First-principles data

[AM05] delafossite ScCuO2 [R-3m] (remark: doubtful: it includes the strain energy of another functional's geometry): enthalpy of formation = -2.32 eV per atom
[PBEsol] indium selenide In2Se [Cmcm] (remark: without LO-TO splitting): ω_max(Γ) = 134 cm^-1
[PET-MAD-S 1.6 (machine-learned potential)] rhenium silicide Re3Si4 [I4/mmm], 8 GPa: atomic volume = 12.7 A^3/atom
[LDA] copper zinc aluminum selenide CuZn2AlSe4 [I-42m] (remark: doubtful: it includes the strain energy of another functional's geometry): enthalpy of formation = -0.63 eV per atom
[r2SCAN+D3(BJ)-ATM] NiAs-type MgTe (remark: without LO-TO splitting): ω_max(Γ) = 313 cm^-1
[r2SCAN] chalcostibite CuSbS2, [100] axis strained by +3.6%, remaining dimensions unchanged: calculated smallest direct gap = 0.929 eV; vs lab value: unstrained CuSbS2 (orthorhombic chalcostibite, Pnma): smallest direct gap = 1.41 eV (powder, UV-VIS-NIR diffuse reflectance)
[PET-OMAD-S+D3(BJ) (machine-learned potential)] ordered BiSbS1.5Se1.5 [R3m]: C44 = 35.39 GPa, Poisson's ratio (Hill) = 0.271
[r2SCAN] niobium ruthenium nitride Nb3RuN4 [P-3m1]: enthalpy of formation = -0.79 eV per atom
[PBEsol] ordered AgZnInSe2.5S0.5 [P1] (remark: doubtful: it relaxed to a cell whose proportions differ from the given one's by over 8%): enthalpy of formation = -0.47 eV per atom
[r2SCAN] ordered Al0.5In0.5O [I4mm], [110] axis strained uniaxially by +1%: lowest q = 0 optical phonon frequency ν_opt (minus sign if imaginary) = 204.9 cm^-1, mean electronic dielectric constant ε∞ = 4.446, direction-averaged n(0) = 2.109
[GW (G₀W₀@r2SCAN)] sodium yttrium ruthenium hydride NaYRuH6 [F-43m]: calculated band gap = 3.95 eV
[r2SCAN+SOC] chromium oxide Cr2O [P-3m1] (remark: not the ground state; doubtful): electronic DOS in a window of about ±0.2 eV centered on the Fermi energy = 1.253 states/eV per atom
[LDA] beryllium magnesium selenide BeMg3Se4 [I-42m]: orientationally averaged effective hole mass (harmonic average) = 0.429 m_e
[LDA] BaPbCl4 [P4/mmm]: enthalpy of formation = -2.06 eV per atom
[GW (G₀W₀@PBE)] strontium silver lead chloride SrAg2PbCl6 [R-3], 1.5 GPa: calculated band gap = 4.75 eV
[HSEsol] platinum germanide Pt2Ge [I4/mmm]: calculated band gap = 0.00 eV
[GAM] Be2STe [I-42d]: Debye characteristic temperature from elastic data = 438.9 K
[r2SCAN] barium chloride Ba2Cl5 [Ibam] (remark: without LO-TO splitting): ω_max(Γ) = 217 cm^-1
[LDA] TaCuAl intermetallic [I4mm]: atomic volume = 14.0 A^3/atom
[TPSS] Sr2Au2SSeF2 [P4mm]: calculated band gap = 0.42 eV
[HSE06] ordered Sr0.25Ca0.75S [P4/mmm]: calculated band gap = 3.43 eV
[r2SCAN] Na2CuPS4 [I-4]: ρ = 2.666 g/cc, mean distance to the closest neighbouring atom = 2.296 Å, lattice parameter along the a axis = 6.403 Å, lattice parameter c = 8.167 Å, avg. NN distance at the Na site (4 neighbors) = 2.881 Å
[r2SCAN] ordered CdGeAs0.5P1.5 [C2], [100] axis strained by +2%, remaining dimensions unchanged: strain-induced change in total energy = 3.304 meV per atom, σ (uniaxial, tension positive) = 2.254 GPa
[HSE06] Pb3S2Br2 [C2/m]: calculated band gap = 2.02 eV
[LDA] Ir5In [P-62m]: electronic DOS in a window of about ±0.2 eV centered on the Fermi energy = 0.913 states/eV per atom
[PBEsol] strontium ruthenium gold silicide Sr2RuAuSi2 [P-4m2]: B0 = 34 GPa
[PBEsol] niobium titanium aluminum boride NbTi2AlB [P4/mmm]: enthalpy of formation = -0.32 eV per atom
[PBEsol] ordered Cd0.5Hg0.5Se [Cm], +1.5% isotropic strain within the (001) plane: strain-induced change in total energy = 2.213 meV per atom, ⟨σ∥⟩ (tension positive) = 0.840 GPa
[PBEsol] rubidium chromium hydride Rb2CrH5 [P4/mmm] (remark: not the ground state): B0 = 21 GPa
[PBEsol] In2PBi [I-42d]: enthalpy of formation = -0.04 eV per atom
[GW (G₀W₀@HSE06)] Cd4SeTe3 [P3m1]: calculated band gap = 1.46 eV
[HSE06] CrSn4 intermetallic [Im-3m]: atomic volume = 26.0 A^3/atom